First-principles data

- Ti (P6/mmm): PBEsol volume 16.4 Å³/atom [expt.: Ti (P63/mmc): volume 17.66 Å³/atom (diffraction)]